1. La2AsBi [R-3m]: HISS+SOC D(E) averaged from about 0.2 eV below to about 0.2 eV above E_F 0.111 states/eV per atom
2. manganese(II) hexafluorotitanate (MnTiF6) [Fm-3m], +2% uniaxial strain along [111], other dimensions held: HSE06 hybrid DFT lowest q = 0 optical phonon frequency ν_opt (minus sign if imaginary) 43.96 cm^-1
3. Nb6Mo3W [Amm2]: PET-OMAD-S (machine-learned potential) average volume per atom 16.6 Å^3/atom
4. BaAlGaB2O7 [R3], +2.4% uniaxial strain along [11-20]: DFT (PBEsol) average volume per atom 15.2 Å^3/atom
5. Ba2AgAuSb2 [Pc]: DFT (PBEsol) mixing energy relative to BaAgSb and BaAuSb in the I41md structure 1.120 meV/atom
6. Na2InNbO4 [I-42m]: HSE06 hybrid DFT (remark: doubtful: it relaxed to a cell whose proportions differ from the given one's by over 8%; without LO-TO splitting) top zone-centre optical mode 826 cm^-1
7. NbMo [Fd-3m]: r2SCAN meta-GGA D(E) averaged from about 0.2 eV below to about 0.2 eV above E_F 0.630 states/eV per atom, average Fermi velocity 7.800 10⁵ m/s, direction-averaged Drude plasma frequency 8.296 eV, (ρλ)_avg over directions 6.443 10⁻¹⁶ Ω m²
8. BaInSb [P3m1]: HSE06 hybrid DFT calculated band gap 0.66 eV
9. MoNi2P2 [P-3m1]: r2SCAN meta-GGA average volume per atom 13.0 Å^3/atom
10. wurtzite beryllia, +2% biaxial strain in the (10-10) plane: DD-RSH-CAM calculated direct gap E_g,dir 11.48 eV [experiment: unstrained BeO (P63mc): band gap = 10.6 eV]
11. BaPtGe3 [I4mm]: DFT-LDA formation energy per atom -0.71 eV atom⁻¹
12. Hg3In3As2PSe3 [Cm], +1.5% biaxial strain in the (010) plane: PET-MAD-S 1.6 (machine-learned potential) average volume per atom 28.9 Å^3/atom
13. HgBe4STe4 [R3m]: PET-MAD-S 1.6 (machine-learned potential) Voigt–Reuss–Hill shear modulus 29.15 GPa, E_Hill 74.06 GPa, stiffness matrix element C11 85.55 GPa, stiffness matrix element C12 33.27 GPa, stiffness matrix element C13 31.14 GPa, stiffness matrix element C33 127.9 GPa
14. lithium hexafluorostannate (Li2SnF6) [P-31m]: optB86b-vdW calculated direct gap E_g,dir 5.153 eV
15. La3MgN [P4/mmm], on the lattice of La3ZnN: DFT-LDA D(E) averaged from about 0.2 eV below to about 0.2 eV above E_F 0.710 states/eV per atom
16. HgHf2Ti [P4/mmm]: DFT-LDA (remark: without LO-TO splitting) top zone-centre optical mode 257 cm^-1
17. GaAl3N4 [P3m1], at 10 GPa: HSEsol calculated band gap 5.03 eV [experiment: Al0.75Ga0.25N (alloy, wurtzite, P63mc): band gap = 5.25 eV (film, 300 K, deep-UV photoluminescence)]
18. CsKAg2ZrS4 [P2]: DFT (PBEsol) conduction-band effective mass 0.38 m_0
19. K2NaH2F [Cm], +1.2% biaxial strain in the (001) plane: DD-RSH-CAM calculated band gap 6.44 eV
20. SrAlInSnO6 [R3]: MACE-MPA-0+D3(BJ) (machine-learned potential) formation energy per atom -2.45 eV atom⁻¹
21. Ni2AgGa2 [P-3m1]: PBEsol+DMFT largest screened d-shell local moment in the paramagnetic phase 0.060 Bohr magnetons, largest unscreened (instantaneous) d-shell local moment 0.967 Bohr magnetons, QP mass enhancement 1.229
22. RbCaSbI6 [P312], +1.5% biaxial strain in the (0001) plane: HSE06 hybrid DFT lowest q = 0 optical phonon frequency ν_opt (minus sign if imaginary) 17.66 cm^-1
23. RbNaZrF6 [P312]: PET-MAD-S 1.6 (machine-learned potential) average volume per atom 19.1 Å^3/atom
24. Ta3VC2 [Pm]: DFT (PBEsol) (remark: without LO-TO splitting) top zone-centre optical mode 719 cm^-1